Simulation summary

Calculations on Sr2NiSi (strontium nickel silicide) (space group R3m, rhombohedral) with r2SCAN+rVV10 yield an atomic volume of 30.0 Å^3/atom.
Calculations on CuSiO3 (space group Pmma, orthorhombic) with r2SCAN+U yield an atomic volume of 12.7 Å^3/atom. When CuSiO3 (R-3) is measured, the volume is 15.50 Å³/atom (diffraction).
Calculations on Mg2GeO4 (space group P4122, tetragonal) (without spin polarization) with r2SCAN+U yield an atomic volume of 10.1 Å^3/atom. In the lab, Mg2GeO4 (Fd-3m) shows a volume of 10.01 Å³/atom (diffraction).
With DFT-r2SCAN, we obtain for GaTi2SiN5 (space group P-1, triclinic) (without spin polarization) an atomic volume of 11.5 Å^3/atom.
Calculations on As2Te3 (space group P21/c, monoclinic) (without spin polarization) with r2SCAN+rVV10 yield an atomic volume of 30.9 Å^3/atom. Experimentally, As2Te3 (C2/m) has a volume of 28.25 Å³/atom (diffraction).
Calculations on MnZn2As2 (manganese zinc arsenide) (space group P42/nmc, tetragonal) with DFT-r2SCAN yield an atomic volume of 20.2 Å^3/atom.
Calculations on Cs10CrAs14O4I2 (space group P1, triclinic) (without spin polarization) with r2SCAN+rVV10 yield an atomic volume of 35.6 Å^3/atom.
Calculations on Mg2ZrO3 (magnesium zirconium oxide) (space group P63/mmc, hexagonal) with DFT-r2SCAN yield an atomic volume of 10.6 Å^3/atom.
With DFT-r2SCAN, we obtain for high-temperature clinoenstatite (MgSiO3) an atomic volume of 10.8 Å^3/atom. As measured, MgSiO3 (Pbca) has a volume of 10.41 Å³/atom (diffraction).
Calculations on Cr2As (chromium arsenide) (space group P4/nmm, tetragonal) with r2SCAN+rVV10 yield an atomic volume of 15.3 Å^3/atom. In the lab, it shows a volume of 13.64 Å³/atom (diffraction).
Calculations on Mn2MoO4 (manganese molybdenum oxide) (space group Fd-3m, cubic) with r2SCAN+U yield an atomic volume of 12.2 Å^3/atom.
Calculations on ZnPdScF7 (zinc palladium scandium fluoride) (space group P21/c, monoclinic) with DFT-r2SCAN yield an atomic volume of 11.9 Å^3/atom.
With DFT-r2SCAN, we obtain for NaAgF4 (sodium silver fluoride) (space group Pnna, orthorhombic) an atomic volume of 14.4 Å^3/atom. As measured, NaAgF4 (I4/mcm) has a volume of 13.50 Å³/atom (diffraction).
Calculations on the Sc-Mn-Ni compound Sc6MnNi (space group Imm2, orthorhombic) with DFT-r2SCAN yield an atomic volume of 20.8 Å^3/atom.
Calculations on cubic PbTiO3 with DFT-r2SCAN yield an atomic volume of 12.2 Å^3/atom. Measurements on PbTiO3 (P4mm) find a volume of 12.68 Å³/atom (298 K, diffraction).
Calculations on Na7TaMo4Tc3O24 (space group P1, triclinic) with r2SCAN+U yield an atomic volume of 11.5 Å^3/atom.
With r2SCAN+rVV10, we obtain for Bi2SbTe5 (space group P-3m1, trigonal) an atomic volume of 34.2 Å^3/atom.
With r2SCAN+U, we obtain for NiSc2O5 (nickel scandium oxide) (space group P21/m, monoclinic) an atomic volume of 11.0 Å^3/atom.
With r2SCAN+rVV10, we obtain for CuSn3As5 (space group P21/m) an atomic volume of 22.2 Å^3/atom.
Calculations on ScSbS3 (space group P21/m) with r2SCAN+rVV10 yield an atomic volume of 25.4 Å^3/atom.
Calculations on Ga3TiO6 (gallium titanium oxide) (space group P-1, triclinic) with r2SCAN+U+rVV10 yield an atomic volume of 10.8 Å^3/atom.
Calculations on Yb2MoN4 (space group P21212) with DFT-r2SCAN yield an atomic volume of 12.7 Å^3/atom.
Calculations on SrLa2Re4O12 (strontium lanthanum rhenium oxide) (space group Pmm2, orthorhombic) with DFT-HSE06 yield an atomic volume of 13.1 Å^3/atom.
Calculations on Cu5SeS4 (space group P-3m1) with r2SCAN+rVV10 yield an atomic volume of 17.1 Å^3/atom.